Simulation summary

| crystal | space group | case | functional | remark | result | measured |
|---|---|---|---|---|---|---|
| germanium dioxide (GeO2) | Fm-3m | - | PBE+D3(BJ) | - | N(E) within ~0.2 eV of EF 0.022 states/eV per atom | - |
| SrCaRu2O6 (strontium calcium ruthenium oxide) | I-42m | ε_biax = +1% in the (001) plane | DFT-PBE | - | N(E) within ~0.2 eV of EF 0.502 states/eV per atom; spin polarisation near the Fermi level -41.80 %; max. atomic spin moment ms 1.319 Bohr magnetons; E_strain 2.001 meV atom⁻¹; average of the two in-plane principal stresses (tension taken as positive) 2.689 GPa | - |
| bcc niobium | - | - | DFT-PBEsol | - | N(E) within ~0.2 eV of EF 1.468 states/eV per atom; Fermi-surface average of vF 5.773 10⁵ m/s; Voigt–Reuss–Hill shear modulus 29.89 GPa; Hill-averaged Young's modulus 85.05 GPa; elastic stiffness c11 264.7 GPa; elastic stiffness c12 143.1 GPa | shear modulus = 37.5 GPa (bcc, polycrystal, 298 K, commercial purity), Young's modulus = 104.9 GPa (bcc, polycrystal, 298 K), C11 = 246 GPa (single crystal, 300 K), C12 = 134 GPa |
| WSbI | P-6m2 | - | DFT (LDA) | - | N(E) within ~0.2 eV of EF 0.933 states/eV per atom | - |
| Mn2PI | P-6m2 | - | DFT-PBE | not the ground state | N(E) within ~0.2 eV of EF 0.743 states/eV per atom; Fermi-surface average of vF 2.824 10⁵ m/s; spin polarisation near the Fermi level -4.22 %; max. atomic spin moment ms 3.605 Bohr magnetons | - |
| W3GeSi5 | Cm | - | DFT-r2SCAN | doubtful | N(E) within ~0.2 eV of EF 0.075 states/eV per atom | - |
| Mn-Al compound Mn3Al | I4/mmm | ε_biax = +1% in the (001) plane | optB86b-vdW | - | N(E) within ~0.2 eV of EF 0.985 states/eV per atom; Fermi-surface average of vF 2.480 10⁵ m/s; spin polarisation near the Fermi level -50.10 %; max. atomic spin moment ms 2.500 Bohr magnetons; E_strain 0.786 meV atom⁻¹; average of the two in-plane principal stresses (tension taken as positive) 1.109 GPa | - |
| CsCl-type cobalt monosilicide | Pm-3m | - | DFT-PBEsol | - | N(E) within ~0.2 eV of EF 0.894 states/eV per atom; spin polarisation near the Fermi level -53.35 %; max. atomic spin moment ms 0.473 Bohr magnetons | - |
| Tl-In compound TlIn2 | P6/mmm | in the unit cell of TlBi2 | DFT (LDA) | - | N(E) within ~0.2 eV of EF 0.560 states/eV per atom; Fermi-surface average of vF 8.690 10⁵ m/s | - |
| Ta2AsP | Imm2 | -2% biaxial strain in the (001) plane | DFT-PBEsol | - | N(E) within ~0.2 eV of EF 0.133 states/eV per atom; E_strain 15.80 meV atom⁻¹; average of the two in-plane principal stresses (tension taken as positive) -7.768 GPa | - |
| cubic Laves phase MgZn2 | - | ε_biax = -1% in the (001) plane | DFT-r2SCAN | - | N(E) within ~0.2 eV of EF 0.212 states/eV per atom; E_strain 1.896 meV atom⁻¹; average of the two in-plane principal stresses (tension taken as positive) -1.731 GPa | - |
| A15 trivanadium silicide | Pm-3n | ε_biax = +2% in the (001) plane | DFT-PBEsol | - | N(E) within ~0.2 eV of EF 1.394 states/eV per atom | - |
| Ti-Mo compound TiMo | R-3m | - | DFT-PBEsol | - | N(E) within ~0.2 eV of EF 1.235 states/eV per atom; Fermi-surface average of vF 4.198 10⁵ m/s; ΔE relative to C2/m 96.64 meV atom⁻¹ | - |
| PdNiSi2 (palladium nickel silicide) | Pmn21 | biaxially strained by +1% in the (100) plane, cell otherwise fixed | DFT-PBE | - | N(E) within ~0.2 eV of EF 0.280 states/eV per atom; E_strain 2.745 meV atom⁻¹; average of the two in-plane principal stresses (tension taken as positive) 3.213 GPa | - |
| MnAuP (manganese gold phosphide) | P-62m | - | DFT-PBEsol | - | N(E) within ~0.2 eV of EF 0.757 states/eV per atom; spin polarisation near the Fermi level -30.22 %; max. atomic spin moment ms 3.307 Bohr magnetons | - |
| 2H-tantalum disulfide | P63/mmc | - | DFT (LDA) | - | N(E) within ~0.2 eV of EF 0.753 states/eV per atom | - |
| Mn3Co2O5 (manganese cobalt oxide) | R-3m | ε_biax = -1.5% in the (11-20) plane | DFT-PBE | - | N(E) within ~0.2 eV of EF 0.848 states/eV per atom; spin polarisation near the Fermi level -17.66 %; max. atomic spin moment ms 4.179 Bohr magnetons; E_strain 0.140 meV atom⁻¹; average of the two in-plane principal stresses (tension taken as positive) -0.950 GPa | - |
| Ni4MgGe (nickel magnesium germanide) | P-6m2 | - | DFT-PBE | - | N(E) within ~0.2 eV of EF 0.627 states/eV per atom | - |
| Ag-Cu-Sn compound AgCu2Sn | Pmn21 | ε_biax = +1% in the (001) plane | PBE+rVV10L | - | N(E) within ~0.2 eV of EF 0.284 states/eV per atom | - |
| tetragonal WSi2 | I4/mmm | -0.5% biaxial strain in the (100) plane | revPBE | - | N(E) within ~0.2 eV of EF 0.088 states/eV per atom; E_strain 1.115 meV atom⁻¹; average of the two in-plane principal stresses (tension taken as positive) -2.633 GPa | - |
| ZrTiVN | P-6m2 | -3% biaxial strain in the (0001) plane | DFT-r2SCAN | - | N(E) within ~0.2 eV of EF 0.982 states/eV per atom; E_strain 32.02 meV atom⁻¹; average of the two in-plane principal stresses (tension taken as positive) -12.05 GPa | - |
| phosphorus (P) | Cmce | biaxially strained by +1% in the (010) plane, cell otherwise fixed | DFT (LDA) | - | N(E) within ~0.2 eV of EF 0.046 states/eV per atom; E_strain 1.537 meV atom⁻¹; average of the two in-plane principal stresses (tension taken as positive) 1.556 GPa | - |
| Sn4S5Te2Se | - | freestanding sheet, in-plane εxx = εyy = -0.5% | DFT-PBE | - | N(E) within ~0.2 eV of EF 0.169 states/eV per atom; E_strain 0.673 meV atom⁻¹; mean in-plane 2D stress (positive = tensile) -0.363 N/m | - |
| ordered CdS0.5Se0.5 | R-3m | ε_biax = +1.6% in the (0001) plane | DFT-PBEsol | doubtful: the average over energy may be far from the value at the Fermi level itself, and can even change the other way | N(E) within ~0.2 eV of EF 0.130 states/eV per atom | - |
| Ti2CN | R-3m | - | DFT-PBEsol | - | N(E) within ~0.2 eV of EF 0.323 states/eV per atom; Fermi-surface average of vF 6.140 10⁵ m/s | - |
| ordered Zr0.5Ti0.5Si | Pmn21 | at 2.5 GPa | DFT-PBE | - | N(E) within ~0.2 eV of EF 0.303 states/eV per atom | - |
| Ag-Cu-Sn compound Ag5CuSn2 | Pmm2 | -4.5% [100] uniaxial strain | DFT-PBE | - | N(E) within ~0.2 eV of EF 0.281 states/eV per atom | - |
| beta-Ti3Au | Pm-3n | +1.6% biaxial strain in the (001) plane, other dimensions held | DFT (LDA) | - | N(E) within ~0.2 eV of EF 1.059 states/eV per atom | - |
| TaNbCN | P3m1 | - | DFT (LDA) | - | N(E) within ~0.2 eV of EF 0.496 states/eV per atom; Fermi-surface average of vF 3.796 10⁵ m/s | - |
| Li2LaIn | Fm-3m | on the lattice of Li2LuIn | DFT-PBE | doubtful | N(E) within ~0.2 eV of EF 0.244 states/eV per atom; Fermi-surface average of vF 3.826 10⁵ m/s | - |
| Ga2Se2Te | - | freestanding sheet | DFT-r2SCAN | - | N(E) within ~0.2 eV of EF 0.244 states/eV per atom | - |
| Zr-Fe-Pt compound Zr2FePt3 | R-3m | - | DFT-PBEsol | doubtful | N(E) within ~0.2 eV of EF 1.025 states/eV per atom | - |